First-principles data

intermetallic Ir₂NiCoAl₄ [No. 65]
functional: MACE-MPA-0 (machine-learned potential)
remark: without LO-TO splitting
highest zone-center phonon frequency: 390 cm⁻¹

lanthanum zirconium cobalt silicide LaZrCo₂Si₂ [No. 164], biaxially strained by -2% in the (0001) plane
functional: r2SCAN
remark: without LO-TO splitting
highest zone-center phonon frequency: 345 cm⁻¹

yttrium zirconium nitride YZr₂N₃ [No. 164]
functional: PET-OMat-S (machine-learned potential)
remark: without LO-TO splitting
highest zone-center phonon frequency: 475 cm⁻¹

MgZnSi₂As₄ [No. 7]
functional: HSE06
remark: without LO-TO splitting
highest zone-center phonon frequency: 415 cm⁻¹

lithium gold fluoride LiAuF₄ [No. 140]
functional: PBEsol
remark: without LO-TO splitting
highest zone-center phonon frequency: 569 cm⁻¹

intermetallic ScZrRuCo [No. 216], fixed ScZrRuIr cell
functional: r2SCAN
remark: doubtful: the cells may be in different spin or electronic states, so their differences needn't come from the stated change; without LO-TO splitting
highest zone-center phonon frequency: 246 cm⁻¹

V3Zn6Al2Ga [C2/m], -2.25% biaxial strain in the (001) plane, other dimensions held
functional: PBEsol
remark: without LO-TO splitting
highest zone-center phonon frequency: 392 cm⁻¹

barium manganese gallium germanide BaMnGa₂Ge [No. 123]
functional: HSE06
remark: without LO-TO splitting
highest zone-center phonon frequency: 341 cm⁻¹

tetragonal Cu₂CdGeSe₄
functional: PBEsol
remark: without LO-TO splitting
highest zone-center phonon frequency: 261 cm⁻¹
measured: Cu2CdGeSe4 (Pmn21): highest zone-centre phonon = 277 cm⁻¹ (powder, 295 K, micro-Raman)

lanthanum lead oxide La₆Pb₃O₂ [No. 139]
functional: HSE06
remark: without LO-TO splitting
highest zone-center phonon frequency: 284 cm⁻¹

WNbGeSi3 [Cm]
functional: PBEsol
remark: without LO-TO splitting
highest zone-center phonon frequency: 385 cm⁻¹

titanium manganese germanide Ti₇MnGe₄ [No. 12], biaxially strained by +0.8% in the (001) plane
functional: PBEsol
remark: without LO-TO splitting
highest zone-center phonon frequency: 361 cm⁻¹